Computed values

Within PET-MAD-S 1.6+D3(BJ) (machine-learned potential), Li2NaKCl2I2 (space group R3m, No. 160) (2 + 2 superlattice) is found to have a heat of formation of -1.89 eV/atom. Within PET-OMat-S (machine-learned potential), PbAg (space group P4/nmm, No. 129) (2 + 2 superlattice) is found to have a heat of formation of 0.03 eV/atom. germanium oxide (space group I41/amd, No. 141) was studied in DFT-PBEsol, where its mean atomic volume equals 10.5 Å3/atom. Measurements on GeO2 (P42/mnm) find a volume of 9.23 Å³/atom (diffraction). Within DFT (LDA), a free-standing 2D crystal of indium(II) telluride is found to have an ionization energy of 5.65 eV. A free-standing 2D crystal of BiSbSTe2 (two layers, parallel, Te over Te) was studied in DFT (LDA) (remark: doubtful), where its ionization energy equals 6.24 eV. Ru2LaKO6 (space group P4/mmm, No. 123) was studied in PW91, where its density of states within about 0.4 eV of the Fermi energy equals 0.642 states/eV per atom and its spin polarisation of the electronic states near the Fermi level equals 2.02 %. Mg2Si (space group Fm-3m) was studied in DFT-HSE06, where its theoretical E_gap equals 0.59 eV. Measurements on it find a band gap of 0.77 eV (extrapolated to 0 K). ordered Ge0.5Si0.5O2 (space group Pmn21, No. 31) was studied in DFT-r2SCAN, where its harmonic mean of the directional hole effective masses equals 1.281 m₀. Within DFT-PBE, B4N2AsP (space group R3m) (1 + 1 superlattice) is found to have a calculated density of 3.922 g/cm3, a mean NN distance of 1.710 angstrom, a lattice parameter along the a axis of 2.969 angstrom, a c-axis lattice parameter of 29.47 angstrom, an average nearest-neighbor distance around P (CN = 4) of 1.896 angstrom and an average nearest-neighbor distance around As (CN = 4) of 1.969 angstrom. Within DFT-PBE, BiLiCs2 (space group Cmcm, No. 63) is found to have a mean atomic volume of 47.1 Å3/atom. A free-standing 2D crystal of tin(IV) sulfide (two layers, parallel, S over Sn) was studied in PBEsol+D3(BJ), where its E_vac − E_CBM equals 5.76 eV. Within DFT-PBE, ordered PtGe0.25Si0.75 (space group Pm, No. 6) is found to have a heat of formation of -0.62 eV/atom.